Simulation summary

When cubic CsCl (F$\bar{4}$3m) is calculated with GW (G0W0 from PBE), the calculated smallest direct gap is 7.539 eV. In the lab, CsCl (Pm-3m) shows a band gap of 8.3 eV.
When ZB InP is calculated with HSE06@PBE, the calculated smallest direct gap is 1.324 eV. Experimentally, it has a band gap of 1.3 eV (sphalerite).
When rock salt MgS (+2% biaxial strain in the (001) plane) is calculated with GW (G0W0 from PBE), the calculated smallest direct gap is 4.971 eV.
We ran DFT (LDA) on tetragonal LiCdPS$_{4}$ (I$\bar{4}$) and found that its calculated smallest direct gap is 2.828 eV.
We ran HSEsol on ScGaAlN3 (I4mm) and found that its calculated smallest direct gap is 1.880 eV.
We ran LDA (VWN) on cubic KF (Fm$\bar{3}$m) and found that its calculated smallest direct gap is 5.904 eV. In the lab, it shows a band gap of 10.9 eV.
When trigonal ScLiS$_{2}$ (P3m1) is calculated with SCAN, the calculated smallest direct gap is 2.960 eV.
When Cs2SiF6 (Fm-3m) is calculated with DFT (LDA), the calculated smallest direct gap is 7.452 eV.
We ran DFT (LDA) on ScInAl2N4 (P4mm) and found that its calculated smallest direct gap is 0.657 eV.
We ran PBEsol+D3(BJ) on ZnSiN2 (R3m) (+4.5% biaxial strain in the (11-20) plane, other dimensions held) and found that its calculated smallest direct gap is 0.229 eV.
We ran HSE06@PBE on 3C-SiC (+1.6% uniaxial strain along [110]) and found that its calculated smallest direct gap is 5.620 eV. Experiment gives unstrained SiC (cubic, F-43m) a smallest direct gap of 6.0 eV (300 K).
We ran DFT-HSE06 on trigonal ScGaN$_{2}$ (P3m1) and found that its calculated smallest direct gap is 3.559 eV.